Calculated properties

Al2BInP4 (R3m), at 8 GPa
functional: DFT-r2SCAN
volume per atom: 18.1 Å³ per atom

NiCuAg3 (Cm), at 8 GPa
functional: r2SCAN+rVV10
volume per atom: 13.7 Å³ per atom

Cd3Cu (Pmm2)
functional: DFT (LDA)
volume per atom: 17.3 Å³ per atom

CGaTa2 MAX phase, -1.2% biaxial strain in the (0001) plane
functional: DFT-HSE06
volume per atom: 14.0 Å³ per atom

Ti3Ru4Ir (R-3m)
functional: SCAN
volume per atom: 14.0 Å³ per atom

Ag3Au3O4 (R-3m)
functional: DFT-PBEsol
volume per atom: 16.0 Å³ per atom

ClI5In2KY (P1)
functional: BEEF-vdW
volume per atom: 47.2 Å³ per atom

AsCMoTi (P-6m2)
functional: PET-OMat-S (machine-learned potential)
volume per atom: 13.3 Å³ per atom

10H-silicon carbide (P3m1), at 8 GPa
functional: PET-MAD-S 1.6 (machine-learned potential)
volume per atom: 10.0 Å³ per atom
measured: SiC (P3m1) at ambient pressure: volume = 10.34 Å³/atom (diffraction)

GaP (P42/mnm)
functional: r2SCAN+D3(BJ)-ATM
volume per atom: 21.1 Å³ per atom
measured: GaP (F-43m): volume = 20.24 Å³/atom (diffraction)

molybdenum trisulfide (P4/ncc)
functional: r2SCAN+D3(BJ)
volume per atom: 23.6 Å³ per atom

SnGe (C2/m), at 6 GPa
functional: PET-OMat-S (machine-learned potential)
volume per atom: 27.0 Å³ per atom

Nb3Cr (P4/mmm)
functional: optPBE-vdW
volume per atom: 16.5 Å³ per atom

CuGaMg2Sr (I4mm)
functional: SOGGA11
volume per atom: 25.4 Å³ per atom

HfRuFeSi (Imm2)
functional: MACE-MPA-0 (machine-learned potential)
volume per atom: 13.8 Å³ per atom

Cd2SSe2Sn (P3m1)
functional: DFT-PBEsol
volume per atom: 29.4 Å³ per atom

MgPbSe3Sn (Imm2)
functional: AM05
volume per atom: 26.0 Å³ per atom

AgCsMgS2 (Cmme), +1.5% biaxial strain in the (010) plane
functional: DFT-PBEsol
volume per atom: 27.0 Å³ per atom

IrLiPbZr (F-43m)
functional: PET-MAD-S 1.6 (machine-learned potential)
volume per atom: 17.6 Å³ per atom

ordered Sn2.5Ge0.5C2 (I-4)
functional: DFT-HSE06
volume per atom: 17.9 Å³ per atom

Sr4TeSe3 (R-3m)
functional: PET-OMat-S+D3(BJ) (machine-learned potential)
volume per atom: 31.6 Å³ per atom

As4Mg5Sr (P-3m1)
functional: DFT-PBEsol
volume per atom: 22.8 Å³ per atom

CsKTl2Pb2 (P4mm)
functional: SevenNet-0 (machine-learned potential)
volume per atom: 43.3 Å³ per atom

PbPtSe (Pca21)
functional: DFT-r2SCAN
volume per atom: 22.2 Å³ per atom

CuSi2Zr (P4/nmm)
functional: DFT-r2SCAN
volume per atom: 15.5 Å³ per atom

MnRhSnTi (F-43m)
functional: HSE12
volume per atom: 14.6 Å³ per atom

AgCdLiSe3SiTe (P1)
functional: MACE-MPA-0 (machine-learned potential)
volume per atom: 27.1 Å³ per atom

CuHf3 (P4/mmm)
functional: DFT-r2SCAN
volume per atom: 19.4 Å³ per atom

Re4ScTi (F-43m)
functional: r2SCAN+rVV10
volume per atom: 16.5 Å³ per atom

alpha-arsenic telluride (C2/m), -1.5% uniaxial strain along [001]
functional: SCAN+rVV10
volume per atom: 28.4 Å³ per atom
measured: unstrained As2Te3 (C2/m): volume = 28.25 Å³/atom (diffraction)

HfNTa2 (P4/nmm)
functional: MS1
volume per atom: 14.8 Å³ per atom

Tl3GaO4Cl4 (Fmm2)
functional: SCAN+rVV10
volume per atom: 19.6 Å³ per atom